Computed values

Crystal; Space group; System; Method; Remark; Result; observed
HfZrSeTe3; #8; atomically thin sheet, 1-layer slab; LDA; doubtful; work function φ 5.05 eV; -
CuAsO2; P-1; sheet, 1 layer; r2SCAN+D3(BJ); -; electron affinity 2.31 eV; -
LiBa2RuO6(110) slab; #225; 11.3-Å-thick slab; HSE; -; maximum local spin moment 0.592 μ_B; -
InAl4AsP4; Imm2; -; r²SCAN; -; effective mass of electrons 0.34 m_0; -
InGa2N2As(100) slab; #44; 6.9-Å-thick slab; GGA-PBEsol; doubtful; work function φ 4.40 eV; -
Sc3HfN4; Cmmm; -; GGA-PBEsol; -; atomic volume 11.2 A^3/atom; -
ZrPtSSe3; #6; neutral sulfur-on-selenium antisite (SSe) (site 3 of 3), 24-atom supercell; r2SCAN0; -; "calculated largest eigenvalue gap in the neighborhood of the Fermi level 1.607 eV; calculated highest occupied to lowest unoccupied eigenvalue gap 1.607 eV"; -
YScInN3(100) slab; #129; 9.9-Å-thick slab; GGA-PBEsol; -; calculated direct gap Eg,dir 0.439 eV; -
dititanium carbide; -; slab cut parallel to the (100) plane, thickness of about 10 Å, with substitution of the outermost Ti by Ta; HSE; -; calculated bandgap energy 0.00 eV; -
Sc3Co2Si4(010) slab; #12; 5.8-Å-thick slab; HSE; -; work function φ 4.18 eV; -
Ni3Cu4(001) slab; #12; 15.6-Å-thick slab; r2SCAN+rVV10; -; work function φ 4.45 eV; -
Zr3Nb2MoN6; #187; neutral molybdenum vacancy (VMo), 48-atom simulation cell, with respect to the elemental phases; r2SCAN+SOC; doubtful: it includes the strain energy of another functional's geometry; energy of formation 0.66 eV; -
MnAu2Ga; Fm-3m; (110) surface, 6.7 Å film; optPBE-vdW; -; calculated bandgap energy 0.00 eV; -
Zr2ZnGa3; #166; titanium-for-zirconium substitution (TiZr), site fraction 1/8; HSE; -; density of states within about 0.4 eV of the Fermi energy 0.386 states/eV per atom; -
YTi2Ni9; R-3m; -; r²SCAN; -; "density of states within about 0.4 eV of the Fermi energy 1.065 states/eV per atom; arithmetic mean of the Voigt and Reuss shear moduli 75.87 GPa; VRH Young's modulus 200.3 GPa; elastic stiffness constant C11 298.1 GPa; elastic stiffness constant C12 137.9 GPa; elastic stiffness constant C13 117.7 GPa"; -
CrMnFeGa; #216; cadmium-for-manganese substitution (CdMn), site fraction 1/8; r²SCAN; doubtful: it includes the strain energy of another functional's geometry; substitutional energy 0.46 eV; -
Fe2Co3; -; slab cut parallel to the (0001) plane, ~8 Å slab cut parallel to {111} of the cubic parent structure, with Mn occupying the outermost Co sites; N12; -; work function φ 3.33 eV; -
Ca4IrO6; #167; -; LAK; -; maximum local spin moment 0.627 μ_B; ordered moment 0.42 μB (for Ir, taking the moments' arrangement from a calculation, at 4 K, by neutron diffraction, on a powder)
Ta5CdS12; #143; dopants far apart; HSE06+D3(BJ); doubtful: it includes the strain energy of another functional's geometry; E_int of the pair (< 0 for attraction) -1.233 eV; -
Th2N2S; #164; arsenic-for-sulfur substitution (AsS), site fraction 1/6; r²SCAN; -; "cell parameter a 4.020 angstrom; unit-cell edge length c 6.990 angstrom; average distance from the dopant site to its 12 nearest neighbors 3.293 angstrom; volumetric strain based on volume per atom 0.675 %"; -
Sc2PBi(11-20) slab; #166; 9.5-Å-thick slab; r2SCAN+SOC; -; work function φ 4.09 eV; -
Zr2Ti3Ir; #166; tantalum-for-zirconium substitution (TaZr), site fraction 1/8; SG4; -; density of states within about 0.4 eV of the Fermi energy 1.091 states/eV per atom; -
FeRh2Al3(110) slab; #123; 8.3-Å-thick slab; HISS; doubtful: it includes the strain energy of another functional's geometry; surface energy γ 1.59 J/m2; -
Ni2InSn2; #59; -; rev-vdW-DF2; doubtful; density of states within about 0.2 eV of the Fermi energy 0.377 states/eV per atom; -